{"compound": "Pd9PtFe2", "space_group": "P4/mmm", "method": "EAM (force field)", "remark": "without LO-TO splitting", "highest-frequency Γ mode without LO–TO splitting [cm⁻¹]": 224}
{"compound": "Nb3Si", "space_group": "Pm-3m", "method": "PBE", "remark": "without LO-TO splitting", "highest-frequency Γ mode without LO–TO splitting [cm⁻¹]": 280}
{"compound": "Hg3S2Se", "space_group": "P-3m1", "method": "PBE", "remark": "without LO-TO splitting", "highest-frequency Γ mode without LO–TO splitting [cm⁻¹]": 190}
{"compound": "AlSc3N4", "space_group": "Cmmm", "system": "uniaxial [001] strain of +1%", "method": "LDA", "remark": "without LO-TO splitting", "highest-frequency Γ mode without LO–TO splitting [cm⁻¹]": 704}
{"compound": "Sn2SrCaO6", "space_group": "Amm2", "method": "PBEsol", "remark": "without LO-TO splitting", "highest-frequency Γ mode without LO–TO splitting [cm⁻¹]": 768}
{"compound": "WTiAs2", "space_group": "Imm2", "system": "-1% (010) biaxial strain", "method": "PBEsol", "remark": "without LO-TO splitting", "highest-frequency Γ mode without LO–TO splitting [cm⁻¹]": 348}
{"compound": "Al3Cu3Rh2", "space_group": "P-6m2", "method": "SevenNet-l3i5 (machine-learned potential)", "remark": "without LO-TO splitting", "highest-frequency Γ mode without LO–TO splitting [cm⁻¹]": 367}
{"compound": "SnPbSeTe", "space_group": "R3m", "system": "pressurized to 3 GPa", "method": "PET-OMAD-S (machine-learned potential)", "remark": "without LO-TO splitting", "highest-frequency Γ mode without LO–TO splitting [cm⁻¹]": 131}
{"compound": "B2 ScMg", "system": "uniaxial [110] strain of -1%", "method": "LDA", "remark": "without LO-TO splitting", "highest-frequency Γ mode without LO–TO splitting [cm⁻¹]": 282}
{"compound": "PbTiLa", "space_group": "P63/mmc", "method": "MACE-MPA-0 (machine-learned potential)", "remark": "without LO-TO splitting", "highest-frequency Γ mode without LO–TO splitting [cm⁻¹]": 185}
{"compound": "Ga3NPAs", "space_group": "Cm", "method": "PET-MAD-S 1.6 (machine-learned potential)", "remark": "without LO-TO splitting", "highest-frequency Γ mode without LO–TO splitting [cm⁻¹]": 571}
{"compound": "SiGe", "space_group": "P-6m2", "system": "+0.8% biaxial strain in the (0001) plane", "measured": "Si0.5Ge0.5 (diamond-type random alloy, Fd-3m): highest zone-centre phonon 490 cm⁻¹ (film, 300 K, Raman scattering)", "method": "r2SCAN", "remark": "without LO-TO splitting", "highest-frequency Γ mode without LO–TO splitting [cm⁻¹]": 468}
{"compound": "TiNbSi2", "space_group": "Immm", "system": "-1.2% uniaxial strain along [010]", "method": "PET-MAD-S 1.6 (machine-learned potential)", "remark": "without LO-TO splitting", "highest-frequency Γ mode without LO–TO splitting [cm⁻¹]": 372}
{"compound": "TiMo3Fe8", "space_group": "P3m1", "method": "PET-OMat-S (machine-learned potential)", "remark": "without LO-TO splitting", "highest-frequency Γ mode without LO–TO splitting [cm⁻¹]": 368}
{"compound": "B2 AlNi", "space_group": "Pm-3m", "system": "uniaxial [111] strain of -1%", "method": "PBE", "remark": "without LO-TO splitting", "highest-frequency Γ mode without LO–TO splitting [cm⁻¹]": 305}
{"compound": "hcp Ag", "space_group": "P63/mmc", "method": "GFN1-xTB (tight binding)", "remark": "without LO-TO splitting", "highest-frequency Γ mode without LO–TO splitting [cm⁻¹]": 161}